Crystal; Space group; System; Theory; Remark; Result; measured
Ba2Cu2BiAs; P-3m1, trigonal; SL with (m, n) = (2, 2); PET-MAD-S 1.6 (machine-learned potential); -; volume 28.0 Å³/atom; -
ordered Hf0.5Ti0.5W2N; P4mm, tetragonal; SL with (m, n) = (1, 1); HSE; -; density of states within about 0.4 eV of the Fermi level 0.450 states/eV per atom; -
V3Cr3Sn2; R-3, rhombohedral; SL with (m, n) = (2, 2); r2SCAN+rVV10; -; volume 14.0 Å³/atom; -
Ta5VPdAu; Pmm2, orthorhombic; SL with (m, n) = (1, 1); PBEsol+DMFT; -; "largest lasting moment of a d shell in the paramagnet 0.967 μB; largest instantaneous moment of a d shell 2.078 μB; mass enhancement of the quasiparticles 1.373"; -
Pd2Pt2CoNi; P4mm, tetragonal; SL with (m, n) = (1, 1); r²SCAN; -; magnetic moment 0.74 μB/atom; -
HfTiZnN; P2/m, monoclinic; SL with (m, n) = (1, 1); r²SCAN; -; "mean distance from Ti to its 3 nearest neighbours 2.134 Å; mean distance from Hf to its 3 nearest neighbours 2.182 Å"; -
ScZrP2; R-3m, rhombohedral; -; GGA-PBEsol; -; volume 17.9 Å³/atom; -
ordered Sr0.5Ca0.5AgAs0.5P0.5; P3m1, trigonal; SL with (m, n) = (1, 1); r²SCAN; -; formation energy -0.88 eV/atom; -
ordered Zr0.5Hf0.5O2; I41/a, tetragonal; -; r²SCAN; -; volume 11.1 Å³/atom; -
TiNbAl2; P4/mmm, tetragonal; SL with (m, n) = (3, 3); HSE; doubtful; "density of states within about 0.4 eV of the Fermi level 0.444 states/eV per atom; shear modulus (Hill average) 81.54 GPa; Young's modulus (Hill average) 204.8 GPa; Poisson's ratio (Hill average) 0.256; longitudinal speed of sound in a polycrystal 7.080 km/s; transverse speed of sound in a polycrystal 4.057 km/s"; -
CaCe3S4; Cmmm, orthorhombic; -; GGA-PBEsol; -; magnetic moment 0.28 μB/atom; -
CoZnGe; Amm2; -; r²SCAN; -; "density 7.555 g/cm³; mean distance to the nearest neighbour 2.400 Å; lattice constant a 4.042 Å; lattice constant b 5.264 Å; lattice constant c 8.139 Å; mean distance from Ge to its 6 nearest neighbours 2.482 Å"; -
TaNb2Mo3; Cmmm, orthorhombic; -; OFR2; -; density of states within about 0.4 eV of the Fermi level 0.733 states/eV per atom; -
KNaCd2Bi2; P-3m1; -; PET-OMAD-S (machine-learned potential); -; bulk modulus 20 GPa; -
CoFeAl4; P4/mmm, tetragonal; -; GGA-PBEsol; -; "elastic constant C13 113.8 GPa; elastic constant C33 217.7 GPa; elastic constant C44 161.9 GPa; highest zone-centre vibration of the computed cell 470.2 cm⁻¹; largest spin moment on one atom 0.382 μB; Poisson's ratio (Hill average) 0.256"; -
3R-niobium diselenide; -; -; rVV10; -; volume 22.8 Å³/atom; volume 21.62 Å³/atom (diffraction)